DFT (r2SCAN) predicts that ZnBa2SbO6 [No. 225] has a mean atomic volume of 13.7 Å³ per atom.

DFT (r2SCAN) gives AlGaInSb3 [No. 156] a mean atomic volume of 31.1 Å³ per atom.

hybrid DFT (HSE06) predicts that VRu2Si [Fm-3m] (at 5 GPa) (remark: not the ground state) has a mean atomic volume of 12.5 Å³ per atom.

optB88-vdW predicts that In2Ga2S3Se [P3m1] (at 3 GPa) has a mean atomic volume of 23.9 Å³ per atom.

DFT (r2SCAN) predicts that NbV2Mo [F-43m] has a mean atomic volume of 15.0 Å³ per atom.

r2SCAN+D3(BJ) predicts that 1T-HfS2 [P-3m1] has a mean atomic volume of 22.2 Å³ per atom.

HISS predicts that Hg4MgSe5 [No. 119] has a mean atomic volume of 28.3 Å³ per atom.

DFT (r2SCAN) predicts that stannite Ag2ZnSiSe4 [I-42m] has a mean atomic volume of 24.1 Å³ per atom.

r2SCAN+D4 predicts that AgCuO [No. 63] has a mean atomic volume of 13.4 Å³ per atom.

DFT-PBEsol gives SrAlSiO4F [C2/c] a mean atomic volume of 11.4 Å³ per atom.

DFT-PBEsol gives Hg2LiNaI6 [No. 8] a mean atomic volume of 36.7 Å³ per atom.

Experimentally, Nb (Im-3m) at ambient pressure has a volume of 17.98 Å³/atom (diffraction). optB88-vdW predicts that Nb [No. 70] (at a pressure of 9 GPa) has a mean atomic volume of 17.5 Å³ per atom.

r2SCAN+D3(BJ) gives SrHOI [No. 186] a mean atomic volume of 22.4 Å³ per atom.

DFT (LDA) gives AgSbS [No. 31] a mean atomic volume of 22.1 Å³ per atom.

DFT (r2SCAN) predicts that Ga2GeTe [I-42d] has a mean atomic volume of 26.5 Å³ per atom.

MACE-MPA-0 (machine-learned potential) predicts that Au4Ti [No. 87] (+1.5% [100] uniaxial strain) has a mean atomic volume of 17.5 Å³ per atom.

BLYP+SOC gives BaFr2Cl4 [No. 139] a mean atomic volume of 49.3 Å³ per atom.

r2SCAN+rVV10 predicts that RhPdNi2Ge2 [P4mm] has a mean atomic volume of 13.0 Å³ per atom.

PET-OMAD-S (machine-learned potential) gives Rb4HCl2Br [No. 10] a mean atomic volume of 34.9 Å³ per atom.

Experimentally, Ni4W (I4/m) has a volume of 11.67 Å³/atom (diffraction). DFT-PBEsol gives Ni4W [I4/m] a mean atomic volume of 11.3 Å³ per atom.

DFT (r2SCAN) predicts that CsAuCdTe2 [Cmme] has a mean atomic volume of 37.4 Å³ per atom.

DFT (r2SCAN) gives Mg6SiAl [P4/mmm] a mean atomic volume of 19.9 Å³ per atom.

DFT (r2SCAN) gives RuPSe [No. 14] (biaxially strained by +0.75% in the (001) plane) a mean atomic volume of 16.6 Å³ per atom.

hybrid DFT (HSE06) gives RuTa3N4 [No. 164] a mean atomic volume of 10.4 Å³ per atom.

DFT (r2SCAN) predicts that Rh2LaSi2N [No. 139] has a mean atomic volume of 15.9 Å³ per atom.

SevenNet-l3i5 (machine-learned potential) predicts that CuSrBr4 [No. 140] has a mean atomic volume of 30.3 Å³ per atom.

r2SCAN+D3(BJ) predicts that GaInCu2Te4 [No. 82] has a mean atomic volume of 30.0 Å³ per atom.

DFT-PBEsol predicts that ZnPd2Au [No. 123] has a mean atomic volume of 14.9 Å³ per atom.

DFT (r2SCAN) predicts that La2YC3O9F3 [Amm2] has a mean atomic volume of 11.9 Å³ per atom.

DFT-PBEsol predicts that Rb2Ca2SbBi [P4mm] has a mean atomic volume of 40.6 Å³ per atom.

r2SCAN-L predicts that Y2Se2Te [No. 164] has a mean atomic volume of 28.8 Å³ per atom.

r2SCAN+D3(BJ) predicts that wolframite-type ScNbO4 [P2/c] has a mean atomic volume of 11.5 Å³ per atom.